{"compound": "Mo3 Nb5", "space_group": "P4/mmm", "system": "at a pressure of 1.5 GPa", "method": "r2SCAN", "lowest ω_opt(Γ) (< 0 if imaginary) [cm-1]": 51.32}
{"compound": "LiY2AuO2Te2", "space_group": "P-4m2", "system": "+1.6% uniaxial strain along [100]", "method": "OFR2", "strain energy [meV per atom]": 1.630, "uniaxial stress (tension positive) [GPa]": 1.840}
{"compound": "L12 Fe3Ga", "method": "vdW-DF2", "density of states within about 0.2 eV of the Fermi energy [states/eV per atom]": 0.561, "mean Fermi velocity ⟨vF⟩ [10⁵ m/s]": 2.619, "spin polarization near the Fermi level [%]": -34.90, "max. atomic spin moment ms [μ_B]": 2.371, "experiment": "Fe3Ga (Fm-3m): ordered moment 2.5 μB (for Fe)"}
{"compound": "WVGe2Si2", "space_group": "Cm", "method": "HSE12s+SOC", "density of states within about 0.2 eV of the Fermi energy [states/eV per atom]": 0.281}
{"compound": "dimanganese arsenide", "space_group": "P4/nmm", "method": "PBEsol", "density of states within about 0.2 eV of the Fermi energy [states/eV per atom]": 0.614, "spin polarization near the Fermi level [%]": -27.90, "max. atomic spin moment ms [μ_B]": 2.880, "experiment": "ordered moment 3.7 μB (Cu2Sb (C38) type, for Mn, 298 K, A site, neutron diffraction)"}
{"compound": "B1 Ni1 W1", "space_group": "Cmcm", "method": "PBEsol", "density of states within about 0.2 eV of the Fermi energy [states/eV per atom]": 0.494, "Hill shear modulus [GPa]": 157.4, "aggregate Young's modulus Y (VRH) [GPa]": 403.7, "unscreened plasma energy averaged over polarisation directions [eV]": 5.022, "direction-averaged ρλ [10⁻¹⁶ Ω m²]": 9.720, "Poisson's ratio (Hill)": 0.282}
{"compound": "Ba2BiNbO6", "space_group": "R-3", "system": "+2% biaxial strain in the (0001) plane, other dimensions held", "method": "HISS", "calculated smallest direct gap [eV]": 3.756, "experiment": "Ba2BiNbO6 (double perovskite, R-3): smallest direct gap 3.24 eV (film, UV-vis transmission and reflection)"}
{"compound": "Ag1 Sn2", "space_group": "I4/mcm", "method": "MS1", "density of states within about 0.2 eV of the Fermi energy [states/eV per atom]": 0.380}
{"compound": "PGaSO6", "space_group": "P312", "method": "r2SCAN", "average volume per atom [Å³ per atom]": 10}
{"compound": "γ-Si3N4", "space_group": "Fd-3m", "system": "+4.5% uniaxial strain along [111]", "method": "r2SCAN", "average volume per atom [Å³ per atom]": 9, "experiment": "unstrained Si3N4 (P63/m): volume 10.39 Å³/atom (150 K, diffraction)"}
{"compound": "Ni5 Zr1", "space_group": "Cmmm", "system": "fixed TiNi5 cell", "method": "vdW-DF-cx", "density of states within about 0.2 eV of the Fermi energy [states/eV per atom]": 0.877}
{"compound": "Cu1 Sb4 Sn2 Zn1", "space_group": "I-4", "system": "at a pressure of 4.5 GPa", "method": "GAM", "density of states within about 0.2 eV of the Fermi energy [states/eV per atom]": 0.389}
{"compound": "Br2 Ca4 N1 P1", "space_group": "P2/m", "method": "r2SCAN", "remark": "doubtful", "harmonic average of the effective mass of holes over crystal directions [m_e]": 0.807}
{"compound": "ordered W0.5Mo0.5Si1.75Ge0.25", "space_group": "I4mm", "method": "AM05", "average volume per atom [Å³ per atom]": 13}
{"compound": "stannic selenide", "space_group": "R-3m", "method": "LDA", "remark": "doubtful: the gap is so narrow that the bands may be crossed or inverted", "calculated smallest direct gap [eV]": 0.381, "experiment": "SnSe2 (phase not stated): smallest direct gap 1.97 eV (single crystal, 77 K, allowed direct transitions, n-type, optical absorption)"}
{"compound": "nickel monosilicide", "space_group": "P4/nmm", "system": "fixed PdSi cell", "method": "HSE06", "density of states within about 0.2 eV of the Fermi energy [states/eV per atom]": 0.257, "mean Fermi velocity ⟨vF⟩ [10⁵ m/s]": 7.376}
{"compound": "ScMgPd6", "space_group": "P4/mmm", "method": "r2SCAN", "E_f [eV per atom]": -0.7}
{"compound": "Cs1 Ge1 I6 Sb1", "space_group": "P312", "method": "vdW-DF2", "remark": "doubtful: it relaxed to a cell whose proportions differ from the given one's by over 8%", "average volume per atom [Å³ per atom]": 49}
{"compound": "ordered CoGeS0.5Te1.5", "space_group": "R3m", "method": "r2SCAN", "density of states within about 0.2 eV of the Fermi energy [states/eV per atom]": 0.520}
{"compound": "SnPbSeTe", "space_group": "Pmc21", "method": "HSE06", "calculated smallest direct gap [eV]": 0.826}
{"compound": "trizinc divanadate", "space_group": "P-1", "system": "at a pressure of 10 GPa", "method": "PBEsol", "remark": "doubtful: the cell isn't fully relaxed; without LO-TO splitting", "maximum zone-center phonon frequency (no LO-TO splitting) [cm-1]": 872}
{"compound": "ordered Ga0.25Al0.75Sb0.75As0.25", "space_group": "Pmm2", "system": "ε_biax = -0.75% in the (100) plane", "method": "PBEsol", "strain energy [meV per atom]": 1.141, "average in-plane stress (σxx + σyy)/2 (tensile > 0) [GPa]": -0.893}
{"compound": "Co3 Ni1 Si8", "space_group": "Pm-3m", "system": "ε_biax = +4.5% in the (110) plane", "method": "r²SCAN+rVV10", "average volume per atom [Å³ per atom]": 13}
{"compound": "Au1 La1 Pt1 Zn1", "space_group": "R3m", "method": "PET-MAD-S 1.6 (machine-learned potential)", "C44 [GPa]": 31.72, "Poisson's ratio (Hill)": 0.338, "longitudinal sound velocity vl (polycrystalline) [km/s]": 3.403, "transverse elastic wave velocity in the polycrystal [km/s]": 1.684, "θD^el [K]": 202.9}